Within OFR2, Mg5ZnTe3Se3 in R3 is found to have a calculated band gap of 2.09 eV.
Within PBEsol+D3, orthorhombic InLuO3 in Imma is found to have a calculated smallest direct gap of 1.834 eV.
orthorhombic AlB4N5 in Imm2 (at a pressure of 6 GPa) was studied in r2SCAN, where its lowest optical phonon at the zone centre (negative if imaginary) equals 306.8 cm⁻¹, its mean lattice thermal conductivity at 300 K equals 214.5 W/(m K) and its mean lattice thermal conductivity at 300 K with a single isotope of each element equals 246.2 W/(m K).
tetragonal ZnNiTi4 in P4/mmm was studied in r2SCAN, where its density of states within about 0.4 eV of the Fermi level equals 0.776 states/eV per atom.
trigonal VMoCr2N4 in P3m1 was studied in MACE-MPA-0 (machine-learned potential), where its shear modulus (Hill average) equals 145.2 GPa, its Young's modulus (Hill average) equals 377.1 GPa, its elastic constant C11 equals 483.8 GPa, its elastic constant C12 equals 193.6 GPa, its elastic constant C13 equals 213.6 GPa and its elastic constant C33 equals 618.5 GPa.
rhombohedral AuSr2N in R-3m was studied in PBEsol, where its volume equals 23.3 Å³/atom. When AuSr2N (Cmcm) is measured, the volume is 23.61 Å³/atom (diffraction).
Within BEEF-vdW, MgCd5S6 in Cm (-3.6% biaxial strain in the (010) plane) is found to have an energy relative to the unstrained cell of 17.67 meV/atom and a mean in-plane stress, positive in tension of -2.809 GPa.
Within r2SCAN, tetragonal AgTiZr in I4mm is found to have a density of states within about 0.2 eV of the Fermi level of 0.603 states/eV per atom and a mean Fermi velocity of 3.513 10⁵ m/s.
rhombohedral B5Al2P4As3 in R3m was studied in PBEsol, where its energy of formation equals -0.12 eV/atom.
V5Ni in Cmmm was studied in SevenNet-l3i5 (machine-learned potential), where its bulk modulus equals 189 GPa.
monoclinic HgCdMgS3 in Cm was studied in PBEsol (remark: doubtful), where its static permittivity equals 11.1.
orthorhombic ordered Sn0.5Si3.5Ge3C in Imm2 was studied in MACE-MPA-0 (machine-learned potential), where its shear modulus (Hill average) equals 27.45 GPa, its Young's modulus (Hill average) equals 72.69 GPa, its Poisson's ratio (Hill average) equals 0.324, its Vickers hardness (empirical estimate) equals 4.145 GPa, its longitudinal speed of sound in a polycrystal equals 5.028 km/s and its transverse speed of sound in a polycrystal equals 2.565 km/s.
Within PET-MAD-S 1.6 (machine-learned potential), TaAu3 in P4/mmm is found to have an energy of formation of -0.09 eV/atom.
Within PET-OMat-S (machine-learned potential), rhombohedral GaSrB2O6 in R-3 (biaxial ε∥ = +1%, (0001) plane) is found to have an energy relative to the unstrained cell of 1.604 meV/atom and a mean in-plane stress, positive in tension of 2.147 GPa.
Ga3AlP3As in Cm was studied in r2SCAN, where its energy of formation equals -0.56 eV/atom.
Within PBEsol, tetragonal Mg3GeSe4 in I-42m is found to have a static permittivity of 10.2.